DFT results

According to PBE, cubic CoAg [#221] has a ΔH_f of 0.6 eV/atom. According to r²SCAN, monoclinic Hf2Ti3B2C3 [#8] (remark: doubtful: it includes the strain energy of another functional's geometry) has a ΔH_f of -0.8 eV/atom. According to MACE-MPA-0+D3(BJ) (machine-learned potential), trigonal Cd3S2Se [#156] has a ΔH_f of -0.6 eV/atom. At the rSCAN level, antiperovskite Ti3InC [#221] shows a ΔH_f of -0.7 eV/atom. At the LDA level, tetragonal potassium tetrafluorogallate [#119] shows a ΔH_f of -2.8 eV/atom. At the PBEsol level, tetragonal AuAgZn2 [#123] shows a ΔH_f of -0.2 eV/atom. At the PBE level, rhombohedral Ca2LaIrO6 [#148] shows a ΔH_f of -2.3 eV/atom. According to PET-MAD-S 1.6 (machine-learned potential), InGa2P3 [P3m1] has a ΔH_f of -0.4 eV/atom. According to PBE, GeScSb3Te7 [P3m1] (remark: doubtful: it includes the strain energy of another functional's geometry) has a ΔH_f of -0.3 eV/atom. At the vdW-DF-cx level, monoclinic MnCoB8 [#10] (remark: doubtful: it includes the strain energy of another functional's geometry) shows a ΔH_f of -0.2 eV/atom. At the PW91 level, CO2 [Fm-3m] shows a ΔH_f of 2.1 eV/atom. According to LDA, monoclinic Cu2GeS3 [Cc] has a ΔH_f of -0.4 eV/atom. When it is measured, the formation enthalpy is -213.7 kJ/mol (298 K, EMF with Cu4RbCl3I2 solid electrolyte). According to SevenNet-l3i5 (machine-learned potential), tetragonal HfSn3O8 [#121] has a ΔH_f of -2.0 eV/atom. At the LDA level, monoclinic ZnSiSe3 [#8] (remark: doubtful: it includes the strain energy of another functional's geometry) shows a ΔH_f of -0.3 eV/atom. According to PBE+D3, cubic lithium sulphide [#224] (remark: doubtful: it includes the strain energy of another functional's geometry) has a ΔH_f of -1.1 eV/atom. Experimentally, Li2S (Fm-3m) has a formation enthalpy of -446.6 kJ/mol (298 K). According to PBE, triclinic ordered Cd0.25Hg0.25Zn0.5S [#1] (P1 order with 54% unlike pairs) (remark: doubtful: it includes the strain energy of another functional's geometry) has a ΔH_f of -0.6 eV/atom. According to PBEsol, trigonal InBP2 [#156] has a ΔH_f of 0.2 eV/atom. According to r²SCAN, TiTaCoAl3 [Amm2] (remark: doubtful: it includes the strain energy of another functional's geometry) has a ΔH_f of -0.3 eV/atom. At the PBE+U level, tetragonal CsRb2Ni2F7 [#139] shows a ΔH_f of -2.7 eV/atom. At the PET-MAD-S 1.6 (machine-learned potential) level, orthorhombic ordered Sc0.75Ga0.25N [#65] shows a ΔH_f of -1.7 eV/atom. According to r²SCAN, orthorhombic HfNbB2 [#31] has a ΔH_f of -0.8 eV/atom. According to PBE, orthorhombic yttrium niobate [#65] (remark: doubtful: it includes the strain energy of another functional's geometry) has a ΔH_f of -3.0 eV/atom. According to PBE, trigonal ordered WS1.5Te0.5 [#156] (remark: doubtful: it includes the strain energy of another functional's geometry) has a ΔH_f of -0.6 eV/atom. According to PBE, cubic Ti4CN3 [#221] (remark: doubtful: it includes the strain energy of another functional's geometry) has a ΔH_f of -1.5 eV/atom.